We ran HSE06 on AgNa<sub>3</sub>Te<sub>2</sub> (space group Ibam) and found that its calculated E<sub>gap</sub> is 2.9 eV. When Bi<sub>2</sub>CaK<sub>2</sub> (space group P4/mbm) is calculated with G0W0 with spin-orbit coupling, the calculated E<sub>gap</sub> is 0.4 eV. We ran DD-r2SCANH with spin-orbit coupling on SbOCl<sub>2</sub> (space group Fddd) and found that its calculated E<sub>gap</sub> is 2.6 eV. When Nd4NiMn3O12 (space group P-1, #2) is calculated with r2SCAN+U (remark: 4f levels left out), the calculated E<sub>gap</sub> is 0.1 eV. We ran HSE06 on Bi<sub>2</sub>TlKTe<sub>4</sub> (space group R-3m) and found that its calculated E<sub>gap</sub> is 1.0 eV. We ran r2SCAN+rVV10 on P<sub>2</sub>S<sub>3</sub> (space group Pnn2) and found that its calculated E<sub>gap</sub> is 2.1 eV. We ran r2SCAN+rVV10 on GaInSe<sub>3</sub> (space group P6<sub>1</sub>) and found that its calculated E<sub>gap</sub> is 1.9 eV. When CdTiK<sub>2</sub>Si<sub>2</sub> (space group P-4m2) is calculated with r2SCANh, the calculated E<sub>gap</sub> is 0.9 eV. We ran HSE06 on Sn<sub>6</sub>ZnMg<sub>5</sub>Sb<sub>12</sub> (space group I-4) and found that its calculated E<sub>gap</sub> is 0.8 eV. When VBeF<sub>4</sub> (space group Cmcm) is calculated with HSE06, the calculated E<sub>gap</sub> is 4.7 eV. When TiIr2Zn (space group Fm-3m) is calculated with HSE06, the calculated E<sub>gap</sub> is 0.0 eV. When half-Heusler TiFeTe is calculated with r2SCAN, the calculated E<sub>gap</sub> is 1.3 eV. When NaBaInTe2 (space group P3m1) is calculated with HSE06, the calculated E<sub>gap</sub> is 1.8 eV. When GaCd<sub>2</sub>F<sub>7</sub> (space group C2/m) is calculated with DD-r2SCANH with spin-orbit coupling, the calculated E<sub>gap</sub> is 8.4 eV. When Tl<sub>3</sub>SbS<sub>3</sub> (space group R3m) is calculated with DD-RSH-CAM with spin-orbit coupling, the calculated E<sub>gap</sub> is 1.6 eV. In experiments on Tl3SbS3 (R3m), the band gap is 1.78 eV (optical spectroscopy). We ran HSE06 on ordered RbBr<sub>0.5</sub>Cl<sub>2.5</sub> (space group P2<sub>1</sub>/m) and found that its calculated E<sub>gap</sub> is 3.8 eV. We ran HSE06 on Pt<sub>3</sub>Zn<sub>2</sub>O<sub>8</sub> (space group P4<sub>3</sub>32) and found that its calculated E<sub>gap</sub> is 2.5 eV. We ran r2SCANh on Ti<sub>2</sub>ZrN<sub>4</sub> (space group Fd-3m) and found that its calculated E<sub>gap</sub> is 1.1 eV. When In3Ga3TeSe5Cl6 (space group P-1) is calculated with HSE06, the calculated E<sub>gap</sub> is 3.3 eV. We ran HSE06+D3 on AlHfTe3 (space group R-3) and found that its calculated E<sub>gap</sub> is 0.6 eV. We ran DD-r2SCANH with spin-orbit coupling on Zn2InPSe2 (space group Imm2) and found that its calculated E<sub>gap</sub> is 2.1 eV. When GaAlTeSe (space group P63mc) is calculated with TASK, the calculated E<sub>gap</sub> is 2.1 eV. When rutile-type OsO<sub>2</sub> is calculated with HSE06, the calculated E<sub>gap</sub> is 0.4 eV. When WVTa<sub>2</sub>Se<sub>6</sub> (space group P6<sub>3</sub>22) is calculated with HSE06, the calculated E<sub>gap</sub> is 1.1 eV.